Simulation summary

crystal & symmetry & system & functional & result & lab value \\
\hline
C1 Ge9 & R3m, rhombohedral & - & DFT (r2SCAN) & lattice constant a 7.767 Å; lattice constant c 47.57 Å & - \\
Cd1 Mg1 S3 Zn1 & C2, monoclinic & aluminum on the cadmium site, 1 in 5 & DFT (r2SCAN) & lattice constant a 5.640 Å; lattice constant b 16.87 Å; lattice constant c 3.999 Å; mean distance from the doped site to its 4 nearest neighbours 2.288 Å; change in volume per atom -0.266 % & - \\
La2 Rh1 Zn3 & Pmm2, orthorhombic & platinum on the rhodium site, 1 in 4 & DFT (r2SCAN) & lattice constant a 3.935 Å; lattice constant b 4.487 Å; lattice constant c 7.668 Å; mean distance from the doped site to its 3 nearest neighbours 2.606 Å; change in volume per atom 0.208 % & - \\
In2 N7 Sc2 Y3 & R3m, rhombohedral & - & DFT (r2SCAN) & lattice constant a 3.356 Å; lattice constant c 56.45 Å & - \\
Ge5 Si1 & P31m, trigonal & indium on the silicon site, 1 in 6 & DFT (r2SCAN) & lattice constant a 6.904 Å; lattice constant c 6.581 Å; mean distance from the doped site to its 4 nearest neighbours 2.566 Å; change in volume per atom 1.658 % & - \\
Ag2 Ba2 Mg1 & P4/mbm, tetragonal & lithium on the magnesium site, 1 in 6 & DFT (r2SCAN) & lattice constant a 8.548 Å; lattice constant c 4.633 Å; mean distance from the doped site to its 4 nearest neighbours 3.480 Å; change in volume per atom 0.317 % & - \\
Al1 La1 O3 & C2/c, monoclinic & - & DFT (r2SCAN) & lattice constant a 10.32 Å; lattice constant b 9.909 Å; lattice constant c 5.810 Å; density 4.933 g/cm³; mean distance to the nearest neighbour 1.872 Å; β of the conventional cell 104.2 ° & Al1 La1 O3 (perovskite, R-3c): density = 6.532 g/cm³ (from unit-cell volume) \\
CaIrGaSn & Cmc21 & - & DFT (r2SCAN) & lattice constant a 4.268 Å; lattice constant b 10.61 Å; lattice constant c 7.290 Å; density 8.463 g/cm³; mean distance to the nearest neighbour 2.723 Å; shortest distance between two atoms 2.608 Å & - \\
Nb1 Rh3 & Pm-3m, cubic & tantalum on the rhodium site, 8.33% Ta & DFT (PBEsol) & lattice constant a 3.875 Å; mean distance from the doped site to its 12 nearest neighbours 2.767 Å; change in volume per atom 2.344 % & - \\
X1-Lu$_2$SiO$_5$ & - & cerium on the lutetium site (site 2 of 2), 1 in 8 & DFT (PBEsol) & lattice constant a 9.005 Å; lattice constant b 6.764 Å; lattice constant c 6.615 Å; mean distance from the doped site to its 7 nearest neighbours 2.427 Å; change in volume per atom -0.021 % & - \\
YCrO4 & I41/amd & - & DFT (r2SCAN) & lattice constant a 7.128 Å; lattice constant c 6.260 Å; density 4.279 g/cm³; mean distance to the nearest neighbour 1.805 Å; shortest distance between two atoms 1.706 Å & a = 7.089, c = 6.281 Å (zircon, 300 K, powder XRD) \\
Sc3 Sn2 Zr1 & P-4m2, tetragonal & niobium on the zirconium site, 1 in 4 & DFT (r2SCAN) & lattice constant a 4.241 Å; lattice constant c 7.828 Å; mean distance from the doped site to its 12 nearest neighbours 3.116 Å; change in volume per atom -1.158 % & - \\
Ag2 In1 S1 Se2 & Cc, monoclinic & - & DFT (r2SCAN) & lattice constant a 7.241 Å; lattice constant b 12.66 Å; lattice constant c 7.182 Å & - \\
Ba2 Sn1 Te3 & C2/c, monoclinic & - & hybrid DFT (HSE06) & lattice constant a 15.31 Å; lattice constant b 6.958 Å; lattice constant c 9.668 Å; density 5.274 g/cm³; mean distance to the nearest neighbour 3.243 Å; β of the conventional cell 108.4 ° & - \\
Cs1 Gd1 Te3 Zn1 & Cmcm, orthorhombic & iodine on the tellurium site (4-fold site), 1 in 18 & DFT (PBEsol) & lattice constant a 4.409 Å; lattice constant b 16.80 Å; lattice constant c 11.65 Å; mean distance from the doped site to its 4 nearest neighbours 3.158 Å; change in volume per atom 1.478 % & - \\
MgHg2Zn2Se5 & I-4m2 & - & hybrid DFT (HSE06) & lattice constant a 4.194 Å; lattice constant c 29.78 Å; density 6.029 g/cm³; mean distance to the nearest neighbour 2.547 Å; shortest distance between two atoms 2.490 Å & - \\